Benchmark for C20H16Cl2N2O4Zn2 (P-1)

Volume: calculated: r2SCAN+rVV10 10.46 Å³/atom | measured: 10.88 Å³/atom (100 K, diffraction)